Simulation summary

We ran r2SCAN+rVV10 on hexagonal tungsten carbide in P-6m2 and found that its stiffness matrix element C33 is 1010 GPa, its stiffness matrix element C44 is 322 GPa and its stiffness matrix element C66 is 250 GPa. Measurements on it find a C33 of 972 GPa (single crystal) and a C44 of 328 GPa (single crystal, ultrasonic pulse-echo).

We ran r2SCAN+rVV10 on rhombohedral antimony tritelluride in R-3m and found that its stiffness matrix element C33 is 33.2 GPa, its stiffness matrix element C44 is 20.8 GPa and its stiffness matrix element C66 is 29.0 GPa.

We ran r²SCAN on chromium germanium carbide MAX phase and found that its stiffness matrix element C33 is 190 GPa, its stiffness matrix element C44 is 97.4 GPa and its stiffness matrix element C66 is 66.3 GPa.

We ran vdW-DF2 on TlCl (thallous chloride) in Pm-3m and found that its stiffness matrix element C33 is 41.5 GPa, its stiffness matrix element C44 is 5.8 GPa and its stiffness matrix element C66 is 5.8 GPa. Measurements on it find a C44 of 7.6 GPa (single crystal).

We ran PBE+D3 on ferroelectric sodium nitrite and found that its stiffness matrix element C33 is 66.8 GPa, its stiffness matrix element C44 is 13.3 GPa and its stiffness matrix element C66 is 9.6 GPa.

We ran rVV10 on NiSO4·H2O in C2/c and found that its stiffness matrix element C33 is 97.3 GPa, its stiffness matrix element C44 is 36.9 GPa and its stiffness matrix element C66 is 21.3 GPa.

We ran PBEsol on B1 magnesium sulphide and found that its stiffness matrix element C33 is 153 GPa, its stiffness matrix element C44 is 54.2 GPa and its stiffness matrix element C66 is 54.2 GPa.

We ran revPBE on C15 ZrMo2 in Fd-3m and found that its stiffness matrix element C33 is 249 GPa, its stiffness matrix element C44 is 63.3 GPa and its stiffness matrix element C66 is 63.3 GPa.

We ran BEEF-vdW on ScF3 in Pm-3m and found that its stiffness matrix element C33 is 220 GPa, its stiffness matrix element C44 is 18.8 GPa and its stiffness matrix element C66 is 18.8 GPa.

When cesium silver bismuth chloride double perovskite is calculated with LAK, the stiffness matrix element C33 is 49.5 GPa, the stiffness matrix element C44 is 7.6 GPa and the stiffness matrix element C66 is 7.6 GPa. Measurements on Cs2AgBiCl6 (Fm-3m) find a C44 of 8.6 GPa (give or take 1, at 293 K, by Brillouin light scattering, on a single crystal).

When A15 V3Ge in Pm-3n is calculated with PBEsol, the stiffness matrix element C33 is 252 GPa, the stiffness matrix element C44 is 56.6 GPa and the stiffness matrix element C66 is 56.6 GPa. When it is measured, the C44 is 69.78 GPa (single crystal, 300 K, ultrasonic pulse technique).

When MnWO4 (manganese(II) tungstate) in P2/c is calculated with LDA, the stiffness matrix element C33 is 299 GPa, the stiffness matrix element C44 is 75.8 GPa and the stiffness matrix element C66 is 68.1 GPa.

When alpha-CsCl in Pm-3m is calculated with vdW-DF3-opt2, the stiffness matrix element C33 is 39.4 GPa, the stiffness matrix element C44 is 11.2 GPa and the stiffness matrix element C66 is 11.2 GPa. Measurements on it find a C44 of 8.04 GPa (CsCl type, single crystal, 298 K).

We ran revTPSS on hauerite (MnS2) in Pa-3 and found that its stiffness matrix element C33 is 116 GPa, its stiffness matrix element C44 is 34.7 GPa and its stiffness matrix element C66 is 34.7 GPa.

When rock-salt sodium bromide is calculated with HSE06, the stiffness matrix element C33 is 40.9 GPa, the stiffness matrix element C44 is 10.3 GPa and the stiffness matrix element C66 is 10.3 GPa. As measured, NaBr (Fm-3m) has a C44 of 9.7 GPa (rock-salt, single crystal, 293 K).

We ran BLYP on Ti2GaN in P63/mmc and found that its stiffness matrix element C33 is 249 GPa, its stiffness matrix element C44 is 102 GPa and its stiffness matrix element C66 is 95.7 GPa.